{"compound": "strontium titanate", "space_group": "R3c", "method": "rigid-ion Morse (force field)", "remark": "doubtful", "V/N [Å3/atom]": 12.1, "measured": "SrTiO3 (Pm-3m): volume 11.91 Å³/atom (diffraction)"}